At the LDA level, an isolated sheet of boron phosphide (BP) [Fmm2] (1 layer) shows an electron affinity of 4.46 eV.
According to PBE+D3(BJ), a sheet of Bi4InSbTe9 [Cm] (2 layers) (remark: doubtful) has an electron affinity of 4.73 eV.
At the SCAN level, the (110) surface plane of niobium phosphide (NbP) [I41md] (8.3 Å film) shows an electron affinity of 3.91 eV.
According to LDA, an isolated sheet of In2SeS [R3m] (1 layer) (remark: doubtful) has an electron affinity of 4.88 eV.
At the PBE level, a thin (110)-oriented layer of zinc sulphide (ZnS) (about 10 Å thick, with Se for the outermost S) shows an electron affinity of 3.51 eV.
At the PBEsol level, thortveitite-type indium germanate (110) [C2/m] (10.5 Å film) shows an electron affinity of 5.81 eV.
According to SCAN, SnPtS4 (110) [Imma] (10.2 Å film) has an electron affinity of 5.24 eV.
At the PBE+D3(BJ) level, an isolated sheet of epsilon-indium monoselenide (2 layers) shows an electron affinity of 4.60 eV. Measurements on InSe (layered, R3m) find an electron affinity of 4.45 eV (few layers).
At the PBE level, an isolated sheet of Mo3Se5S (remark: doubtful) shows an electron affinity of 4.03 eV.
According to r²SCAN+rVV10, an isolated sheet of Nb2SeS3Br4 [Cm] (3 layers) has an electron affinity of 4.27 eV.
According to PW91, the (10-10) surface of CdZnS2 [P63mc] (6.9 Å film) has an electron affinity of 4.44 eV.
According to PBEsol, RbAuS (100) [Cmcm] (13.2 Å film) has an electron affinity of 2.46 eV.
According to HSE06@PBE, the (110) surface of fluorite CdF2 [Fm-3m] (9.7 Å film) has an electron affinity of 4.29 eV. In the lab, CdF2 (fluorite, Fm-3m) shows an electron affinity of 4 eV (single crystal, photoemission yield).
At the r²SCAN level, a sheet of AlSe [C2/m] (4 layers) shows an electron affinity of 3.47 eV.
At the rev-vdW-DF2 level, a sheet of 3R-WS2 [R3m] (5 layers) (remark: doubtful) shows an electron affinity of 4.06 eV.
At the HSE06@PBE level, GeSiO4 (010) [Cmmm] (9.2 Å film) shows an electron affinity of 5.12 eV.
According to PBE+D3(BJ), 2H-gallium antimonide (11-20) (8.6 Å film) has an electron affinity of 3.62 eV. When GaSb (zincblende, F-43m) is measured, the electron affinity is 4.03 eV (300 K).
According to PBEsol+D3(BJ), corundum-type gallium(III) oxide (0001) (4.5 Å film) has an electron affinity of 4.11 eV. Experiment gives Ga2O3 (β) an electron affinity of 4 eV (bulk).
At the LDA level, AsP (11-20) [R3m] (9.1 Å film) shows an electron affinity of 5.01 eV.
According to HSE06, KScO2 (11-20) [R-3m] (6.4 Å film) has an electron affinity of 1.05 eV.
According to LDA, an isolated sheet of NbWReS6 [Cm] (1 layer) has an electron affinity of 4.57 eV.
At the PBE level, the (110) surface of RbKCl2 [P4/mmm] (9.8 Å film) shows an electron affinity of 1.32 eV.
According to rVV10, an isolated sheet of WSeTe [P63mc] (1 layer) (remark: doubtful) has an electron affinity of 3.41 eV.
At the LDA level, InGaAsSb (010) [Pmm2] (11.0 Å film) shows an electron affinity of 4.54 eV.